First-principles data

HfTi4Se10 (P-3m1) was studied in hybrid DFT (HSE06), where its computed energy gap equals 0.17 eV.
Within r²SCAN+U, CoFeP4O12 (C2/c) is found to have a computed energy gap of 2.57 eV.
NaCl-type SrTe was studied in GW (G0W0 from r²SCAN), where its computed energy gap equals 3.30 eV. Experiment gives SrTe (Fm-3m) a smallest direct gap of 3.6 eV (optical spectroscopy).
KAgSeO4 (P31c) was studied in hybrid DFT (HSE06), where its computed energy gap equals 3.74 eV.
Ag2HgMnCl6 (R3) was studied in hybrid DFT (HSE06), where its computed energy gap equals 2.51 eV.
HgIn2NpBr6 (R3) was studied in hybrid DFT (HSE06), where its computed energy gap equals 1.50 eV.
Ca8RhIn2 (C2/m) was studied in DFT (r2SCAN), where its computed energy gap equals 0.00 eV.
Within hybrid DFT (HSE06), Cr2P (P-62m) is found to have a computed energy gap of 0.00 eV.
Na2CuSiS4 (I-4) was studied in hybrid DFT (HSE06), where its computed energy gap equals 1.49 eV.
Within hybrid DFT (HSE06), Ca2PaScBi4 (P2/m) is found to have a computed energy gap of 0.38 eV.
CoPt3O8 (R-3m) was studied in hybrid DFT (HSE06), where its computed energy gap equals 2.16 eV.
Ca2La4Sb3N2 (I4/mmm) was studied in r²SCAN+rVV10, where its computed energy gap equals 0.00 eV.